Formula, Space group, Case, Theory, Remark, Result, observed
Bi2FeAlO6, R3, +2% biaxial strain in the (0001) plane, r2SCAN, not the ground state, strain normal to the (0001) plane -0.873 %, -
BeZnS2, I-42d, -, PBE, -, electron effective mass 0.40 m_e, -
GaAl6SbAs6, Imm2, -, PET-OMAD-S+D3(BJ) (machine-learned potential), -, shear modulus (Hill average) 34.50 GPa; Young's modulus (Hill average) 88.69 GPa; Poisson's ratio (Hill average) 0.285; Vickers hardness (empirical estimate) 5.209 GPa; longitudinal speed of sound in a polycrystal 5.268 km/s; transverse speed of sound in a polycrystal 2.886 km/s, -
MnFePd6, Fm-3m, -, PBE, -, density of states within about 0.2 eV of the Fermi level 0.814 states/eV per atom; spin polarisation near the Fermi level -22.63 %; shear modulus (Hill average) 61.94 GPa; Young's modulus (Hill average) 164.8 GPa; elastic constant C11 208.6 GPa; elastic constant C12 137.8 GPa, -
ZrPtS4, P2/m, -2% biaxial strain in the (100) plane, PBE+rVV10L, doubtful, electron effective mass 0.41 m_e, -
Zr2TaCo2Si3, Cmc21, -1.6% biaxial strain in the (001) plane, PBE, -, density of states within about 0.4 eV of the Fermi level 0.643 states/eV per atom, -
TiTaNbN3, Imm2, -, PET-MAD-S 1.6 (machine-learned potential), -, lowest optical phonon at the zone centre (negative if imaginary) -30.91 cm⁻¹, -
BaAlGe, P-6m2, +1.5% biaxial strain in the (0001) plane, PBE, -, "density of states within about 0.2 eV of the Fermi level 0.557 states/eV per atom; mean Fermi velocity 4.621 10⁵ m/s; energy relative to the unstrained cell 4.228 meV/atom; mean in-plane stress, positive in tension 1.538 GPa", -
VFe2PtSb8, P2/m, -, PBE, -, magnetic moment 0.00 μB/atom, -
ordered Zr0.2Hf0.8N, Immm, -, SCAN, doubtful: it includes the strain energy of another functional's geometry, formation energy -1.97 eV/atom, -
ordered Ge0.5Si0.5O2, P21/c, -2.4% biaxial strain in the (010) plane, rigid-ion Morse (force field), -, volume 8.6 Å³/atom, -
Ti4Rh5Ni, P4/mmm, on the lattice of Ti4Co5Ni, PBE, -, density of states within about 0.2 eV of the Fermi level 0.868 states/eV per atom, -
L12 trinickel aluminide, -, "+2.4% uniaxial strain along [001], other dimensions held", PBE, -, density of states within about 0.2 eV of the Fermi level 0.891 states/eV per atom; mean Fermi velocity 2.378 10⁵ m/s; spin polarisation near the Fermi level -40.91 %; largest spin moment on one atom 0.253 μB, "unstrained Ni3Al (cubic Cu3Au type (L1_2), Pm-3m): ordered moment = 0.075 μB (for Ni, magnetisation)"
MgCdZnO3, P21, -, MACE-MPA-0+D3(BJ) (machine-learned potential), -, shear modulus (Hill average) 28.96 GPa; Young's modulus (Hill average) 79.98 GPa; Poisson's ratio (Hill average) 0.381; longitudinal speed of sound in a polycrystal 5.370 km/s; transverse speed of sound in a polycrystal 2.355 km/s; elastic Debye temperature 334.5 K, -
SnCdSSe, -, sheet, PBE, -, theoretical band gap 0.97 eV, -
TaZr2C2N, P3m1, on the lattice of HfZr2C2N, PBEsol, -, "resistivity times mean free path, ρλ (along c) 14.64 10⁻¹⁶ Ω m²", -
Ga3NPAs, P3m1, -, PBEsol, -, formation energy -0.18 eV/atom, -
InAlPBi, Pm, -, PET-OMAD-S+D3(BJ) (machine-learned potential), -, shear modulus (Hill average) 19.42 GPa; Young's modulus (Hill average) 52.25 GPa; Poisson's ratio (Hill average) 0.345; longitudinal speed of sound in a polycrystal 3.756 km/s; transverse speed of sound in a polycrystal 1.827 km/s; elastic Debye temperature 203.1 K, -
Pb5C3Ge2, P3m1, at 1.5 GPa, PBEsol, -, density of states within about 0.2 eV of the Fermi level 0.278 states/eV per atom, -
ZnZrO2Br2, P4mm, -, PBE+D3(BJ), doubtful, theoretical band gap 1.43 eV, -
h-scandium mononitride, -, -, PBE, doubtful, static dielectric constant 34.8, "ScN (Fm-3m): static permittivity = 29.5 (film, spectroscopic ellipsometry)"
CuInBr4, P3m1, -, r²SCAN+D4, -, density of states within about 0.2 eV of the Fermi level 0.937 states/eV per atom; spin polarisation near the Fermi level -44.08 %; largest spin moment on one atom 0.375 μB, -
ordered Cd0.5Zn0.5S, P-4m2, "+1% biaxial strain in the (110) plane, other dimensions held", Stillinger-Weber (force field), -, "energy relative to the unstrained cell 2.131 meV/atom; mean in-plane stress, positive in tension 1.494 GPa", -
Cd3Al2SiO8, Cm, -, PBE, -, electron effective mass 0.25 m_e, -